Calculations on KLi2As in R-3m, no. 166 with GGA-PBEsol yield a V/N of 23.2 Å³ per atom.
Calculations on MgAg2GeO4 in I-4, no. 82 with r²SCAN yield a V/N of 13.7 Å³ per atom.
With PET-MAD-S 1.6 (machine-learned potential), we obtain for ordered CaAgAl2.5Ga0.5 in Amm2, no. 38 a V/N of 20.3 Å³ per atom.
With HSE06, we obtain for CdZn3Se3Te in Imm2 a V/N of 26.0 Å³ per atom.
With HSE06, we obtain for KNaTlPO4 in I-4 a V/N of 16.3 Å³ per atom.
With PET-OMAD-S (machine-learned potential), we obtain for Pd8SbSe2 in C2/m, no. 12 a V/N of 15.7 Å³ per atom.
With GGA-PBEsol, we obtain for HfNbCoGe2 in C2/m, no. 12 a V/N of 15.4 Å³ per atom.
Calculations on ZrNbAlC in P-3m1, no. 164 with GGA-PBEsol yield a V/N of 15.6 Å³ per atom.
Measurements on Li3Sb (Fm-3m) find a volume of 17.75 Å³/atom (diffraction). With MACE-MPA-0 (machine-learned potential), we obtain for Li3Sb in Immm, no. 71 a V/N of 17.6 Å³ per atom.
Calculations on Rb2Cs2Au8AsP3 in C222 with PET-OMAD-S (machine-learned potential) yield a V/N of 31.5 Å³ per atom.
Experimentally, PdSn (Pnma) has a volume of 18.74 Å³/atom (diffraction). With r2SCAN+rVV10, we obtain for PdSn in P63/mmc, no. 194 a V/N of 19.8 Å³ per atom.
Calculations on ZrCoZn in P-62m, no. 189 with r²SCAN (remark: doubtful: the cells may be in different spin or electronic states, so their differences needn't come from the stated change) yield a V/N of 15.2 Å³ per atom.
Calculations on Mg6Sb2N in Fm-3m, no. 225 with GGA-PBEsol yield a V/N of 19.2 Å³ per atom.
Calculations on CrFe2Pt9 in P4/mmm, no. 123 with GGA-PBEsol yield a V/N of 14.4 Å³ per atom.
With GGA-PBEsol, we obtain for GaSiSn2Bi2 in Pm a V/N of 24.5 Å³ per atom.
Calculations on FeCo3Pd2 in P-3m1, no. 164 with MACE-MPA-0 (machine-learned potential) yield a V/N of 12.9 Å³ per atom.
With GGA-PBEsol, we obtain for Mn3FePt2Al6 in I4mm a V/N of 12.7 Å³ per atom.
Calculations on SrCaAuAg in F-43m with MACE-MPA-0 (machine-learned potential) yield a V/N of 27.3 Å³ per atom.
With HSE06, we obtain for TiAuZnGa in P-1, no. 2 a V/N of 15.8 Å³ per atom.
Calculations on HfNiAl in P-62m, no. 189 with GGA-PBEsol yield a V/N of 15.2 Å³ per atom.
Calculations on ordered In0.1Ga0.1Al0.8N in P4/m, no. 83 with r²SCAN yield a V/N of 8.8 Å³ per atom.
Calculations on 2H-SnS2 in P-3m1, no. 164 with rev-vdW-DF2 yield a V/N of 23.0 Å³ per atom.
Calculations on Y6Zn5Al in Cmmm, no. 65 with PET-OMAD-S (machine-learned potential) yield a V/N of 22.0 Å³ per atom.
With GGA-PBEsol, we obtain for Mg3Ag2Ga4Al2 in P-3m1, no. 164 a V/N of 18.6 Å³ per atom.
Calculations on Rh2Pt in P-3m1 with r²SCAN yield a V/N of 14.3 Å³ per atom.
In the lab, Pt3Pb (Pm-3m) shows a volume of 16.71 Å³/atom (diffraction). Calculations on Cu3Au-type Pt3Pb with PET-OMat-S (machine-learned potential) yield a V/N of 17.6 Å³ per atom.
With r²SCAN, we obtain for Sn3GeRuP4 in P1, no. 1 a V/N of 21.0 Å³ per atom.
Calculations on ordered In0.5Al0.25Ga0.25P0.5As0.5 in P2, no. 3 with r2SCAN0 yield a V/N of 23.7 Å³ per atom.
Calculations on Pb2Cd2SnSe5 in R-3m, no. 166 with PET-OMAD-S (machine-learned potential) yield a V/N of 25.4 Å³ per atom.
Calculations on Cr4Rh4Ni5 in I4/m, no. 87 with GGA-PBEsol yield a V/N of 11.7 Å³ per atom.
With rev-vdW-DF2, we obtain for ordered Sn0.5Ge0.5SeS in P1, no. 1 a V/N of 27.5 Å³ per atom.
Experimentally, Cu (Fm-3m) has a volume of 11.49 Å³/atom (180 K, diffraction). With SevenNet-0 (machine-learned potential), we obtain for hcp Cu in P63/mmc a V/N of 11.8 Å³ per atom.